Simulation summary

DFT-r2SCAN predicts that Na2CoSnO4 (C2/m) (remark: doubtful: it includes the strain energy of another functional's geometry) has a formation energy of -1.71 eV/atom.
rev-vdW-DF2 gives ordered Mg<sub>0.25</sub>Zn<sub>0.75</sub>I<sub>2</sub> (P-3m1, No. 164) a formation energy of -0.93 eV/atom.
MACE-MPA-0 (machine-learned potential) predicts that ordered Ti<sub>3</sub>Al<sub>0.75</sub>In<sub>0.25</sub>N (Im-3m, No. 229) has a formation energy of -1.00 eV/atom.
DFT-r2SCAN predicts that Zr<sub>2</sub>TaC<sub>2</sub>N (I4/mmm, No. 139) has a formation energy of -1.14 eV/atom.
DFT (LDA) gives Sn<sub>5</sub>SiGe<sub>6</sub> (P3m1, No. 156) a formation energy of 0.11 eV/atom.
DFT-PBE predicts that ordered W<sub>0.5</sub>Mo<sub>0.5</sub>SSe (Pm, No. 6) (remark: doubtful: it includes the strain energy of another functional's geometry) has a formation energy of -0.74 eV/atom.
DFT-PBEsol predicts that ScInAlN<sub>3</sub> (Cm, No. 8) has a formation energy of -0.97 eV/atom.
DFT-r2SCAN predicts that ordered Sn<sub>0.5</sub>Ge<sub>0.5</sub>O<sub>2</sub> (Pmmm, No. 47) has a formation energy of -1.79 eV/atom.
DFT-r2SCAN gives ordered Na<sub>0.75</sub>Li<sub>0.25</sub>CuO (Imm2, No. 44) a formation energy of -1.12 eV/atom.
PET-OMat-S+D3(BJ) (machine-learned potential) gives Cd<sub>4</sub>Ca<sub>4</sub>AsP<sub>3</sub>Cl<sub>4</sub> (P-6m2, No. 187) a formation energy of -1.12 eV/atom.
DFT-PBEsol gives Ca<sub>4</sub>SbAsSe (P3m1, No. 156) a formation energy of -1.19 eV/atom.
PET-OMat-S (machine-learned potential) predicts that GaAs (P6<sub>3</sub>/mmc, No. 194) has a formation energy of 0.00 eV/atom. As measured, GaAs (F-43m) has a formation enthalpy of -87.7 kJ/mol (298 K, tin solution calorimetry).